Ba1 In2 Sn2 Sr1 in P63/mmc by r2SCAN meta-GGA -> magnetic moment 0.00 μB per atom
Br3 Ca1 Tl1 in R3c by HSE06 hybrid DFT -> calculated least direct gap 4.99 eV
Bi2 Mn1 Te4 in R-3m by r2SCAN+rVV10 -> density 7.30 g/cm³, energy above competing phases 12 meV/atom, cohesive energy 2.99 eV/atom
BaPbO3 in Imma by DFT (PBE) -> volume 16.4 Å³ per atom; vs measured: volume 15.44 Å³/atom (diffraction)
Nb1 S4 in C2/c by HSEsol -> formation energy -0.78 eV per atom
F5 Fe1 Mn1 in C2/c by r2SCAN+U -> volume 13.2 Å³ per atom
SrNi in P63/mmc by r2SCAN meta-GGA -> formation energy 0.06 eV per atom
Au2 O4 Rh1 Zn1 in P2/m, compare: mixture by PBEsol against the same mixture -> energy in PBEsol above the mixture of its competing phases 26 meV per atom
Li1 Mn2 P2 in I4/mmm by r2SCAN meta-GGA -> volume 15.6 Å³ per atom
O3 Y2 in R-3c by DFT (PBE) -> volume 14.8 Å³ per atom; vs measured: O3 Y2 (Ia-3): volume 15.07 Å³/atom (298 K, diffraction)
NaTl2TaS4 in Ama2 by DFT (PBE) -> formation energy -0.84 eV per atom
Br1 Co1 I1 in I212121 by r2SCAN meta-GGA -> magnetic moment 0.00 μB per atom
Cu1 Gd2 Ge6 in C2/m by r2SCAN+rVV10 -> volume 19.3 Å³ per atom
Al1 Se2 Tl1 in I4/mcm by HSEsol -> volume 25.4 Å³ per atom
Br1 Cu1 in R3m by HSE06 hybrid DFT -> calculated band gap 2.31 eV; vs measured: Br1 Cu1 (F-43m): band gap 3.08 eV
F6 Fe2 Li1 in P321 by HSE06 hybrid DFT -> formation energy -2.73 eV per atom
F2 La1 Lu1 O2 in P2/c by r2SCAN meta-GGA -> electronic permittivity by r2SCAN 3.22
RbAs in P212121 by r2SCAN+rVV10 -> formation energy -0.58 eV per atom
Li3 S4 Sc1 Zn1 in Pm by r2SCAN meta-GGA -> magnetic moment 0.00 μB per atom
As1 Bi1 K1 Rb1 in P212121 by HSE06 hybrid DFT -> calculated band gap 0.98 eV
Ca6Cu5Si7 in P-62m by r2SCAN meta-GGA -> magnetic moment 0.00 μB per atom
Al1 Be2 Cu1 Se4 in I-4 by r2SCANh -> calculated band gap 3.00 eV
Ag1 F8 W1 in P21/m by r2SCAN+U -> volume 13.6 Å³ per atom
B2 Ba2 Ir1 Rh2 in Cmcm by r2SCAN meta-GGA -> formation energy -0.37 eV per atom